{"formula": "KTiO5As", "sg": "Pna21", "xc": "PBE", "lattice constant a [angstrom]": 13.323, "cell parameter along the b axis [angstrom]": 6.668, "unit-cell parameter c [angstrom]": 10.911, "measured": "a = 13.138, b = 6.582, c = 10.787 Å (diffraction, on the paper's own axes)"}
{"formula": "Pb2VO2(SeO3)2Cl", "sg": "P21", "xc": "PBE0", "lattice constant a [angstrom]": 8.504, "cell parameter along the b axis [angstrom]": 5.311, "unit-cell parameter c [angstrom]": 10.977, "lattice angle β [degrees]": 112.85, "measured": "a = 8.333, b = 5.317, c = 10.71 Å (single crystal, 293 K, single-crystal X-ray diffraction, on the paper's own axes)"}
{"formula": "LuNi2B2C", "sg": "I4/mmm", "xc": "optB86b-vdW", "lattice constant a [angstrom]": 3.453, "unit-cell parameter c [angstrom]": 10.525, "measured": "a = 3.464, c = 10.631 Å (diffraction)"}
{"formula": "Al2ZnO4 spinel", "sg": "Fd-3m", "xc": "vdW-DF3-opt2", "lattice constant a [angstrom]": 8.121, "measured": "a = 8.062 Å (spinel)"}
{"formula": "K3SbS4", "sg": "Cmc21", "xc": "rev-vdW-DF2", "lattice constant a [angstrom]": 10.620, "cell parameter along the b axis [angstrom]": 11.239, "unit-cell parameter c [angstrom]": 7.661, "measured": "a = 10.712, b = 11.289, c = 7.705 Å (diffraction, on the paper's own axes)"}
{"formula": "β-pyrochlore Os2CsO6", "xc": "BLYP", "lattice constant a [angstrom]": 10.353, "measured": "a = 10.149 Å (β-pyrochlore)"}
{"formula": "Ni3B2O6 kotoite", "xc": "revPBE", "lattice constant a [angstrom]": 4.504, "cell parameter along the b axis [angstrom]": 5.531, "unit-cell parameter c [angstrom]": 8.431, "measured": "a = 4.459, b = 5.396, c = 8.297 Å (diffraction, on the paper's own axes)"}
{"formula": "Cr3B4", "sg": "Immm", "xc": "PBE", "lattice constant a [angstrom]": 2.939, "cell parameter along the b axis [angstrom]": 2.919, "unit-cell parameter c [angstrom]": 13.018, "measured": "a = 2.949, b = 2.992 Å (powder, X-ray diffraction, on the paper's own axes)"}
{"formula": "post-perovskite IrCaO3", "xc": "r2SCAN0", "lattice constant a [angstrom]": 3.145, "cell parameter along the b axis [angstrom]": 9.804, "unit-cell parameter c [angstrom]": 7.207, "measured": "a = 3.136, b = 9.882, c = 7.299 Å (205 K, diffraction, on the paper's own axes)"}
{"formula": "L12 Rh3Ta", "xc": "optB86b-vdW", "lattice constant a [angstrom]": 3.868, "measured": "a = 3.86 Å (L1_2)"}
{"formula": "columbite Nb2MgO6", "xc": "LDA", "lattice constant a [angstrom]": 14.078, "cell parameter along the b axis [angstrom]": 5.632, "unit-cell parameter c [angstrom]": 4.973, "measured": "a = 14.188, b = 5.7, c = 5.033 Å (diffraction, on the paper's own axes)"}
{"formula": "OsCa3LiO6", "sg": "R-3c", "xc": "AM05", "lattice constant a [angstrom]": 9.207, "unit-cell parameter c [angstrom]": 10.716, "measured": "a = 9.274, c = 10.78 Å (290 K, diffraction)"}
{"formula": "CuHg(SeO3)2", "sg": "P21/c", "xc": "HSEsol", "lattice constant a [angstrom]": 7.498, "cell parameter along the b axis [angstrom]": 10.440, "unit-cell parameter c [angstrom]": 7.404, "lattice angle β [degrees]": 95.00}
{"formula": "CsBa2SnS4Cl", "sg": "P21/c", "xc": "PBE0", "lattice constant a [angstrom]": 10.017, "cell parameter along the b axis [angstrom]": 8.918, "unit-cell parameter c [angstrom]": 12.703, "lattice angle β [degrees]": 91.04}
{"formula": "NiLaO2", "sg": "P4/mmm", "xc": "rVV10", "lattice constant a [angstrom]": 3.994, "unit-cell parameter c [angstrom]": 3.400, "measured": "a = 3.958, c = 3.363 Å (infinite-layer tetragonal, 300 K, powder XRD)"}
{"formula": "In2HgS4", "sg": "Fd-3m", "xc": "HSEsol", "lattice constant a [angstrom]": 10.816, "measured": "a = 10.83 Å (spinel)"}
{"formula": "orthorhombic PdS2", "xc": "vdW-DF3-opt2", "lattice constant a [angstrom]": 5.502, "cell parameter along the b axis [angstrom]": 5.582, "unit-cell parameter c [angstrom]": 7.400, "measured": "a = 5.46, b = 5.541, c = 7.531 Å (powder, on the paper's own axes)"}
{"formula": "Heusler Ru2TiSn", "sg": "Fm-3m", "xc": "r2SCAN", "lattice constant a [angstrom]": 6.260}
{"formula": "Ti2GeC MAX phase", "sg": "P63/mmc", "xc": "r2SCAN", "lattice constant a [angstrom]": 3.086, "unit-cell parameter c [angstrom]": 12.895, "measured": "a = 3.079 Å (powder)"}
{"formula": "orthorhombic perovskite NbAgO3", "sg": "Pbcm", "xc": "PBE", "lattice constant a [angstrom]": 5.645, "cell parameter along the b axis [angstrom]": 5.714, "unit-cell parameter c [angstrom]": 15.657, "measured": "a = 5.546, b = 5.603, c = 15.636 Å (292 K, diffraction, on the paper's own axes)"}
{"formula": "Mn5Si3-type Y5Si3", "xc": "MS2", "lattice constant a [angstrom]": 8.438, "unit-cell parameter c [angstrom]": 6.351, "measured": "a = 8.409, c = 6.342 Å (polycrystal, powder X-ray diffraction)"}
{"formula": "rhombohedral CsGeI3", "xc": "LDA", "lattice constant a [angstrom]": 8.129, "unit-cell parameter c [angstrom]": 10.050, "measured": "a = 8.358, c = 10.61 Å (293 K, diffraction)"}
{"formula": "M'-TaYO4", "sg": "P2/c", "xc": "rVV10", "lattice constant a [angstrom]": 5.163, "cell parameter along the b axis [angstrom]": 5.515, "unit-cell parameter c [angstrom]": 5.359, "lattice angle β [degrees]": 96.24, "measured": "a = 5.11, c = 5.292 Å (XRD, on the paper's own axes)"}
{"formula": "chalcopyrite AlAgSe2", "sg": "I-42d", "xc": "r2SCAN0", "lattice constant a [angstrom]": 6.003, "unit-cell parameter c [angstrom]": 10.872, "measured": "a = 5.96, c = 10.76 Å (chalcopyrite, 298 K)"}
{"formula": "beta-Mo2Bi2O9", "xc": "r2SCAN+D3", "remark": "D3 may have made this false", "lattice constant a [angstrom]": 11.813, "cell parameter along the b axis [angstrom]": 10.776, "unit-cell parameter c [angstrom]": 16.744, "lattice angle β [degrees]": 134.66}
{"formula": "cubic Gd2O3", "xc": "PBE0", "lattice constant a [angstrom]": 10.804, "measured": "a = 10.813 Å"}
{"formula": "zircon-type YbPO4", "xc": "r2SCAN+D4", "lattice constant a [angstrom]": 6.804, "unit-cell parameter c [angstrom]": 5.957, "measured": "a = 6.824, c = 5.98 Å (zircon)"}
{"formula": "cubic perovskite CaCsCl3", "xc": "vdW-DF3-opt2", "lattice constant a [angstrom]": 5.350, "measured": "a = 5.396 Å (perovskite)"}
{"formula": "NaClO3", "sg": "P213", "xc": "revTPSS", "lattice constant a [angstrom]": 6.672, "measured": "a = 6.55 Å (NaClO3 type)"}
{"formula": "GdAgGe", "sg": "P-62m", "xc": "HSE06+D3", "lattice constant a [angstrom]": 7.041, "unit-cell parameter c [angstrom]": 4.196, "measured": "a = 7.17, c = 4.241 Å (hexagonal ZrNiAl-type, single crystal, 300 K, powder XRD)"}
{"formula": "Dy2O3", "sg": "Ia-3", "xc": "revPBE+D3", "lattice constant a [angstrom]": 10.611, "measured": "a = 10.65 Å (D5_3 (bixbyite type), diffraction)"}
{"formula": "SnCs2I6", "sg": "Fm-3m", "xc": "LAK", "lattice constant a [angstrom]": 11.860, "measured": "a = 11.653 Å (powder, diffraction)"}